DFT results

When a neutral silicon-on-aluminum antisite defect in SrAlSiN3 (P21, #4) (calculated in a cell of 48 atoms) is calculated with DD-r2SCANH (remark: doubtful: the k-mesh, or the interpolation on it, may be too coarse), the theoretical largest gap near EF is 5.014 eV and the total spin magnetic moment of the cell is 0.500 Bohr magnetons.

We ran HSE on a neutral boron vacancy in wurtzite BP (calculated in a cell of 36 atoms) and found that its theoretical largest gap near EF is 0.841 eV and its theoretical ε(lowest unoccupied) − ε(highest occupied) is 0.000 eV. Measurements on undoped BP (phase not stated) find a band gap of 2.1 eV (indirect, approximate).

When aluminum replacing tin in cubic WSnO4 (1/4 substitution) is calculated with PBE0, the theoretical ε(lowest unoccupied) − ε(highest occupied) is 2.930 eV, the total spin magnetic moment of the cell is 1 Bohr magnetons and the largest on-site spin moment is 0.250 Bohr magnetons.

We ran HSE on hcp Y (P63/mmc) and found that its DOS near EF (about ±0.4 eV) is 1.436 states/eV per atom.

When arsenic replacing silicon (next to 3 Ni and 6 Ta) in TaNiSi (P-62m, #189) (As doping level: 11.1%) is calculated with GGA-PBEsol, the DOS near EF (about ±0.4 eV) is 0.698 states/eV per atom.

When Na3LiH12Si8O24 (P1, #1) is calculated with MACE-MPA-0 (machine-learned potential), the bulk modulus is 43 GPa.

We ran HSE on MnPt5As (P4/mmm, #123) and found that its magnetic moment is 0.7 μB/atom. When MnPt5As (P4/mmm) is measured, the saturation moment per atom is 0.5059 μB (tetragonal MgPt5As-type, powder, 1.8 K, field-dependent magnetisation).

When the (0001) surface of Fe4Co3 (R-3m) (17.0 Å film) is calculated with MEAM (force field), the surface energy per unit area is 2.6 J/m².

We ran rVV10 on NbMoS3Se (Cm, #8) and found that its magnetic moment is 0.0 μB/atom.

When Nb4V2C3 (P31m) is calculated with HSE, the DOS near EF (about ±0.2 eV) is 0.281 states/eV per atom.

When MoSTe (Imm2, #44) is calculated with rev-vdW-DF2, the atomic volume is 22 Å^3/atom.

We ran SevenNet-l3i5 (machine-learned potential) on Ge5Si (P-62m, #189) and found that its atomic volume is 23 Å^3/atom.

When nitrogen replacing oxygen (4-fold site) in NaC2O2 (P21/c, #14) (N doping level: 12.5%) is calculated with PBEsol+D3, the total spin magnetic moment of the cell is 1 Bohr magnetons and the largest on-site spin moment is 0.541 Bohr magnetons.

When a Ga2V2O7(110) slab (C2/m, #12) (film thickness 14.6 Å) is calculated with HSE, the magnetic moment is 0.2 μB/atom.

We ran r²SCAN on RbCaVI6 (P312, #149) and found that its magnetic moment is 0.2 μB/atom.

We ran r2SCAN+D3(BJ) on a sheet of PtPdTe3S (P3m1) (1 layer) and found that its theoretical electronic band gap is 0.0 eV.

We ran WC on a BaCuSb(11-20) slab (P63/mmc, #194) (film thickness 9.1 Å) and found that its electron affinity is 2.7 eV.

We ran GGA-PBEsol on a neutral nickel vacancy (site 3 of 4) in Mn2Ni9Sb (P4/mmm, #123) (48-atom simulation cell, with respect to the elemental phases) and found that its formation enthalpy is 2.1 eV.

We ran HSE on Cd3Se2Te (Cc, #9) and found that its theoretical electronic band gap is 1.4 eV.

When a neutral ruthenium-on-manganese antisite defect in MnRu2As (Fm-3m, #225) (32-atom simulation cell, with respect to the elemental phases) is calculated with PET-OMat-S (machine-learned potential), the formation enthalpy is 2.0 eV.

We ran HSE on Mg3Y2Cu (R-3m, #166) and found that its DOS near EF (about ±0.4 eV) is 0.676 states/eV per atom.

We ran HSE on Ba2SiTe4 (P21/m, #11) and found that its atomic volume is 38 Å^3/atom.

We ran optPBE-vdW on a Zr6CuTe2(10-10) slab (P-62m, #189) (film thickness 19.7 Å) and found that its work function φ is 3.8 eV.

We ran MACE-MPA-0 (machine-learned potential) on W2PdPt5 (C222) and found that its formation enthalpy is -0.2 eV/atom.